DFT results

crystal  space group  system  method  result  experiment
orthorhombic ordered W₀.₅Mo₀.₅SSe  #26  -  vdW-DF3-opt2  calculated smallest direct gap 1.356 eV  W0.5Mo0.5SSe (alloy, P63/mmc): optical gap 1.74 eV (nanostructure, UV-Vis absorbance)
rhombohedral Y₂GeCl₂  #166  isolated sheet, 1 layer thick  HSE12s  calculated smallest direct gap 1.014 eV  -
SrAsH  P21/m  -  HISS  calculated smallest direct gap 1.694 eV; hole mass (harmonic mean over directions) 0.290 m_e  -
trigonal Sn₂SrTe₃  #164  (112̄0)-oriented surface, 6.8 Å thick film  r2SCAN  calculated smallest direct gap 0.487 eV  -
IrPTe  Pca21  (010) surface, 6.1 Å film  PBEsol  calculated smallest direct gap 0.850 eV  -
LaZnPO  P4/nmm  (100) surface, 10.0 Å film  HSE06  calculated smallest direct gap 1.917 eV  bulk LaZnPO (P4/nmm): band gap 1.5 eV (approximate)
rhombohedral LaKSSe  #160  (112̄0)-oriented surface, 4.3 Å thick film  HSE06  calculated smallest direct gap 3.670 eV  -
trigonal ordered AlP₀.₂₅As₀.₂₅Sb₀.₅  #156  -  HSE06  calculated smallest direct gap 0.998 eV  -
rhombohedral ordered Mg₀.₈Zn₀.₂Se  #160  (112̄0)-oriented surface, 8.3 Å thick film  HLE17  calculated smallest direct gap 3.337 eV  -
orthorhombic Sn₇CdO₈  #25  isolated sheet, 1 layer thick  LDA  calculated smallest direct gap 1.791 eV  -
triclinic ordered In₀.₅Al₀.₅Se  #2  (1 1 0)-oriented surface, 14.1 Å thick film  LDA  calculated smallest direct gap 1.100 eV  -
Ca2NBr  R-3m  (11-20) surface, 5.5 Å film  HSE06@PBE  calculated smallest direct gap 1.502 eV  -